First-principles data

HSEsol gives α-strontium aluminate a computed band gap of 5.94 eV. In experiments on it, the band gap is 6.5 eV. r2SCAN+U gives GaCrO3 in C2/c a computed band gap of 2.66 eV. HSE06 hybrid DFT predicts that Ca3GeN3 in R-3 has a computed band gap of 1.26 eV. HSE06 hybrid DFT gives Ba2Zn2ClF7 in P21/m a computed band gap of 6.36 eV. HSE06 hybrid DFT gives NaY(SeO3)2 in R3 a computed band gap of 5.06 eV. HSE06 hybrid DFT gives Ba2AgInO4 in P4/mbm a computed band gap of 2.56 eV. DD-r2SCANH with spin-orbit coupling predicts that Ba5CrN5 in C2/m has a computed band gap of 0.53 eV. GW (G₀W₀@r2SCAN) predicts that LaCO in C2/m (start: r²SCAN) has a computed band gap of 5.12 eV. r2SCAN meta-GGA predicts that Sr2FeTaO6 in P21/c has a computed band gap of 1.89 eV. As measured, Sr2FeTaO6 (alloy, Pnma) has a band gap of 2.08 eV (nanostructure, diffuse reflectance). HSE06 hybrid DFT gives NaBaSbS3 in P21/c a computed band gap of 2.77 eV. HSE06 hybrid DFT gives Sr2Sn3O8 in C2/m a computed band gap of 4.10 eV. r2SCAN meta-GGA gives Sc3MgCu4 in P4/mmm a computed band gap of 0.00 eV.